MgCoF$_{4}$ in No. 65 (biaxially strained by +1% in the (001) plane (tetragonal {001})) was studied in HSE06, where its calculated energy of the lowest unoccupied state relative to the highest occupied state equals 4.932 eV and its largest on-site spin moment equals 2.658 μB.
Within r2SCAN, Cl substituting for S (2-fold site) in InAlS2 in C2/m (1 in 16) is found to have a substitutional energy of -0.30 eV.
Mn substituting for Ru in NaBa3Ru2O9 in P63/mmc (1 in 4) was studied in r2SCAN (remark: not the ground state), where its substitutional energy equals -1.68 eV.
Within HSE06, a (10-10)-oriented surface of LaPdGa in No. 189 (6.2 Å thick film) is found to have a calculated E$_{gap}$ of 0.00 eV.
A (100)-oriented surface of SrRh$_{2}$Zn$_{2}$ in No. 139 (8.5 Å thick film) was studied in HSE06 (remark: doubtful: it includes the strain energy of another functional's geometry), where its surface energy γ equals 1.12 J m-2.
A sheet of CdI2 in R-3m (4 layers) was studied in HSE06+D3, where its mean nearest-neighbour distance equals 3.001 Å, its out-of-plane distance between the outermost atoms equals 24.43 Å and its average interlayer spacing equals 7.003 Å.
Within vdW-DF-C09, the (100) surface of Hf8Sn in I4/mmm (18.9 Å film) is found to have a density of states N(E) averaged over approximately E$_{F}$ ± 0.2 eV of 1.061 states/eV per atom.
Within r2SCAN, a Hf$_{In}$ center in InGaB$_{2}$P$_{4}$ in No. 38 (1-in-4 replacement) is found to have a substitutional energy of -0.27 eV.
A (010)-oriented surface of Y$_{2}$Zr$_{2}$O$_{7}$ in No. 12 (4.7 Å thick film) was studied in r2SCAN, where its conduction band minimum below the vacuum level equals 1.52 eV.
A Li$_{Cu}$ center in Mo$_{6}$IrCu in No. 200 (1-in-4 replacement) was studied in r2SCAN, where its substitutional energy equals 0.59 eV.
The (010) surface of CaV2O6 in C2/c (9.8 Å film) was studied in HSE06, where its calculated E$_{gap}$ equals 4.84 eV.
As measured, undoped CdSe (hexagonal, P63mc) has a band gap of 1.8 eV. Pd substituting for Cd in wurtzite CdSe in P63mc (1 in 18) was studied in HSE06 (remark: doubtful), where its calculated largest spacing between adjacent energy levels near the Fermi level equals 0.778 eV and its calculated energy of the lowest unoccupied state relative to the highest occupied state equals 0.778 eV.
Within r2SCAN+rVV10, a Zn$_{Pt}$ center in HfPtSi in No. 62 (1-in-8 replacement) (remark: doubtful: it includes the strain energy of another functional's geometry) is found to have a substitutional energy of 2.29 eV.
An Ag$_{Te}^{0}$ center in Sc$_{6}$AgTe$_{2}$ in No. 189 (vs. pure elements, 27 atoms/cell) was studied in OFR2 (remark: doubtful: it includes the strain energy of another functional's geometry), where its defect formation energy equals 2.78 eV.
Within HSE06, Ni$_{2}$CuAl$_{2}$ in No. 156 is found to have a calculated E$_{gap}$ of 0.00 eV.
A Va$_{Ga}^{0}$ center (next to 1 Ga, 2 S and 1 Se) in a sheet of Ga$_{2}$SeS (vs. pure elements, 32 atoms/cell) was studied in r2SCAN, where its defect formation energy equals 3.06 eV.
Ca substituting for Mg in Mg2AuAg in P4/mmm (1 in 16) was studied in r2SCAN, where its density of states N(E) averaged over approximately E$_{F}$ ± 0.4 eV equals 0.281 states/eV per atom.
Within SOGGA, a (110)-oriented surface of V$_{3}$Al in No. 123 (10.8 Å thick film) (remark: doubtful: it includes the strain energy of another functional's geometry) is found to have a surface energy γ of 2.65 J m-2.
Within rVV10, a Mg$_{Hf}$ center in HfSe$_{3}$ in No. 11 (12.5% Mg doping) is found to have a density of states N(E) averaged over approximately E$_{F}$ ± 0.4 eV of 0.317 states/eV per atom.
The (111) surface of RhIn2 in Fm-3m (3.6 Å film) was studied in r2SCAN, where its mean nearest-neighbour distance equals 2.726 Å, its film thickness measured between the outermost atomic centers equals 1.758 Å and its minimum nearest-neighbour distance equals 2.726 Å.
As measured, CaSiN2 (Pbca) has a volume of 12.11 Å³/atom (150 K, diffraction). Within HSE06, CaSiN$_{2}$ in No. 122 is found to have an average volume per atom of 12.0 Å^3/atom.
Si substituting for Sb in SbPS4 in C2221 (1 in 8) was studied in PBEsol, where its calculated largest spacing between adjacent energy levels near the Fermi level equals 1.422 eV and its calculated energy of the lowest unoccupied state relative to the highest occupied state equals 0.000 eV.
A Lu$_{Y}$ center in YFeC in No. 131 (1-in-8 replacement) was studied in HSE06 (remark: doubtful), where its substitutional energy equals 0.05 eV.
A (100)-oriented film of Sc$_{2}$Ni$_{2}$In (roughly 7 angstroms thick, using the ordered phase's crystallographic axes, outermost nickel atoms replaced by iron) was studied in r2SCAN, where its E$_{vac}$ − E$_{F}$ equals 3.40 eV.